In experiments on OsO4 (C2/c), the formation enthalpy is -386 kJ/mol (298 K). We ran optB88-vdW on OsO4 (osmium tetroxide) [C2/c] and found that its formation enthalpy is -1.14 eV/atom.
When LuAu2 [I4/mmm] is calculated with DFT (r2SCAN), the formation enthalpy is -0.90 eV/atom.
When ThC (Fm-3m) is measured, the formation enthalpy is -29.6 kcal/mol (298.15 K, combustion calorimetry). When rock-salt ThC [Fm-3m] is calculated with DFT (PBE), the formation enthalpy is -0.28 eV/atom.
We ran HSE06+D3 on Pb4(BO3)2(SO4) [P21/c] and found that its formation enthalpy is -1.71 eV/atom.
When RbBiGeS4 [P21/c] is calculated with DFT (PBEsol), the formation enthalpy is -0.66 eV/atom.
We ran revPBE on Li2Pt3B [P4332] and found that its formation enthalpy is -0.57 eV/atom.
Experiment gives TmAs (Fm-3m) a formation enthalpy of -72.8 kcal/mol (NaCl structure). We ran revPBE+D3 on rock-salt thulium arsenide and found that its formation enthalpy is -1.55 eV/atom.
When Nd4InSbS9 [P43212] is calculated with r2SCAN0, the formation enthalpy is -1.91 eV/atom.
We ran DFT (r2SCAN) on Cs2KMnF6 [Fm-3m] and found that its formation enthalpy is -3.05 eV/atom.
Measurements on ZnCO3 (R-3c) find a formation enthalpy of -812.78 kJ/mol, or -1.6848 eV/atom (298.15 K). We ran PET-OMATPES (a learned potential that was trained on r2SCAN), at its own relaxed structure and not DFT's on smithsonite (zinc carbonate) [R-3c] and found that its formation enthalpy is -1.54 eV/atom.
Measurements on LiI (Fm-3m) find a formation enthalpy of -65.07 kcal/mol (298 K). We ran PBE+D3 on LiI [Fm-3m] and found that its formation enthalpy is -1.25 eV/atom.
When CaSnSiO5 [C2/c] is calculated with r2SCAN+D3, the formation enthalpy is -2.80 eV/atom.
When YPtSb (yttrium platinum antimonide) [F-43m] is calculated with r2SCAN+D4, the formation enthalpy is -1.35 eV/atom.
In experiments on InSe (R3m), the formation enthalpy is -118 kJ/mol (at 298 K). When gamma-indium monoselenide [R3m] is calculated with DFT (PBE), the formation enthalpy is -0.53 eV/atom.
We ran DFT (r2SCAN) on ZnB12O14(OH)10 [P21/c] and found that its formation enthalpy is -2.06 eV/atom.
In the lab, MgTiO3 (R-3) shows a formation enthalpy of -1572 kJ/mol (powder, 298 K, quoted from thermochemical tables). We ran r2SCAN+D4 on geikielite (magnesium titanate) [R-3] and found that its formation enthalpy is -3.29 eV/atom.
In experiments on ZnBr2 (I41/acd), the formation enthalpy is -78.6 kcal/mol (298 K). We ran MACE-MPA-0 (a learned potential that was trained on PBE), at its own relaxed structure and not DFT's on ZnBr2 (zinc bromide) [I41/acd] and found that its formation enthalpy is -0.91 eV/atom.
We ran RPBE on L12 LuPt3 and found that its formation enthalpy is -1.00 eV/atom.
When Rb2In2(Te4O10)(TeO3)2 [P-1] is calculated with DFT (r2SCAN), the formation enthalpy is -1.41 eV/atom.
As measured, YIr (Pm-3m) has a formation enthalpy of -132 kJ/mol (powder, direct synthesis calorimetry at 1473 K). When CsCl-type YIr is calculated with revPBE+D3, the formation enthalpy is -0.77 eV/atom.
Experimentally, ZnF2 (P42/mnm) has a formation enthalpy of -764 kJ/mol (tetragonal). We ran DFT (PBE) on rutile zinc fluoride [P42/mnm] and found that its formation enthalpy is -2.29 eV/atom.
We ran r2SCAN+D4 on A15 Cr3Ir and found that its formation enthalpy is -0.04 eV/atom.
Measurements on CoCl2 (R-3m) find a formation enthalpy of -76.9 kcal/mol (298 K). We ran PBE+U on CdCl2-type cobalt chloride [R-3m] and found that its formation enthalpy is -1.06 eV/atom.
Experimentally, BP (F-43m) has a formation enthalpy of -29 kcal/mol (cubic, 295 K, from violet phosphorus). We ran RPBE on zinc-blende BP [F-43m] and found that its formation enthalpy is -0.40 eV/atom.